DFT results

With GW (G0W0@r2SCAN), we obtain for Ba2YTaO6 (Fm-3m) (start: r²SCAN) a calculated energy band gap of 5.5 eV. In the lab, Ba2YTaO6 (Fm-3m) shows a band gap of 4.6 eV (powder, diffuse reflectance). With DFT-HSE06, we obtain for K₃TlCl₄ (Pm3̄m, no. 221) a calculated energy band gap of 4.0 eV. Calculations on Cs2Ni3Se4 (Fmmm) with DFT-HSE06 yield a calculated energy band gap of 1.9 eV. With DFT-PBEsol, we obtain for RhTe (Pm3̄m, no. 221) a calculated energy band gap of 0.0 eV. Calculations on Li3Ge4Br11 (P-1) with DFT-HSE06 yield a calculated energy band gap of 2.9 eV. With DFT-HSE06, we obtain for CsPS₂F₂ (Amm2, no. 38) a calculated energy band gap of 4.8 eV. Calculations on orthorhombic SiSe₂ with DFT-HSE06 yield a calculated energy band gap of 2.6 eV. In the lab, SiSe2 (phase not stated) shows a band gap of 2.4 eV. With DFT-PBEsol, we obtain for Pt4Cd3Ge5 (P-43m) a calculated energy band gap of 0.0 eV. Calculations on alpha-Al2O3 (R-3c) with DD-r2SCANH yield a calculated energy band gap of 10.2 eV. Experimentally, it has a band gap of 8.8 eV (α (sapphire)). Calculations on Sn2SeCl2 (P-3m1) with r2SCAN+rVV10 yield a calculated energy band gap of 1.2 eV. With an optimally tuned hybrid with spin-orbit coupling, we obtain for Ca₂InS₂Br₃ (C2/m, no. 12) a calculated energy band gap of 3.9 eV. With DFT-r2SCAN, we obtain for KBO₂ (Fd3̄m, no. 227) a calculated energy band gap of 6.8 eV. With DFT-r2SCAN, we obtain for ilmenite TiSnO₃ a calculated energy band gap of 1.5 eV. As measured, it has a band gap of 1.82 eV (powder, diffuse reflectance). Calculations on Tl₆TeO₁₂ (R3̄, no. 148) with DFT-HSE06 yield a calculated energy band gap of 0.8 eV. Calculations on TlF (Pmmn) with DD-r2SCANH with spin-orbit coupling yield a calculated energy band gap of 3.2 eV. With r2SCAN+D4, we obtain for C₃SeCl (Pma2, no. 28) a calculated energy band gap of 2.0 eV.